orthorhombic Ga2AlAs2Sb (space group Pmn21, No. 31), P substituting for Sb, 1 in every 4 substituted
functional: DFT (PBEsol)
substitution energy E_sub: -0.6 eV

orthorhombic Hf2TiN3 (space group Immm, No. 71)
functional: DFT (PBE)
atomic volume: 11 A^3/atom

HfTiO4 (space group P21212), (010) surface, 5.1 Å film
functional: MACE-MPA-0 (machine-learned potential)
specific surface energy: 0.9 J m-2

cubic Fe (space group Im-3m, No. 229)
functional: DFT (LDA)
DOS near E_F (about ±0.2 eV): 1.044 states/eV per atom
average band velocity magnitude at E_F: 4.200 10⁵ m/s
largest single-site spin moment (m_max): 1.926 μB
measured: ordered moment = 2.2 μB (for Fe, neutron scattering)

In2TeSe (space group Cm)
functional: PET-MAD-S 1.6+D3(BJ) (machine-learned potential)
formation energy per atom: -0.6 eV atom⁻¹

MgHgZnS3 (space group P3m1), (11-20) surface, 4.0 Å film
functional: DFT (PBEsol)
CBM depth below vacuum: 3.6 eV

(11-20) hexagonal TiW2CN2 surface (space group P-6m2, No. 187), t_film = 5.7 Å
functional: DFT (r2SCAN)
DOS near E_F (about ±0.2 eV): 0.636 states/eV per atom

IrO2 (space group P42/mnm), (001) surface, 4.7 Å film
functional: DFT (PBEsol)
specific surface energy: 2.9 J m-2

HfTiC2 (space group R-3m), (10-10) surface, 5.5 Å film
functional: DFT (PBE)
work function: 3.9 eV

monoclinic Y2Bi2Se3Te3 (space group Cm, No. 8)
functional: PBE+D3(BJ)
theoretical band-gap energy: 0.9 eV

(11-20) trigonal MgGeN2 surface (space group P3m1, No. 156), t_film = 8.0 Å
functional: hybrid DFT (HSE06)
theoretical minimum direct band gap: 1.970 eV
measured: MgGeN2 (Pna21): band gap = 4.28 eV (film, optical transmittance)

hexagonal SiGe (space group P63mc, No. 186), Sb substituting for Ge (site 1 of 2), 1 in every 16 substituted
functional: DFT (PBEsol)
substitution energy E_sub: 0.8 eV

(1 0 0) orthorhombic InGaN2 surface (space group Pmn21, No. 31), t_film = 5.1 Å
functional: DFT (PBE)
specific surface energy: 1.4 J m-2

(1 1 0) cubic BeNi surface (space group Pm-3m, No. 221), t_film = 9.1 Å
functional: vdW-DF-cx
work function: 5.2 eV

rhombohedral RuAg (space group R-3m, No. 166)
functional: DFT (PBE)
DOS near E_F (about ±0.4 eV): 1.255 states/eV per atom

(10-10) hexagonal ZnTe surface (space group P6422, No. 181), t_film = 9.9 Å
functional: DFT (PBEsol)
specific surface energy: 0.3 J m-2
measured: ZnTe (F-43m): surface energy = 0.56 J/m² ((110) face, fracture energy, fracture experiments)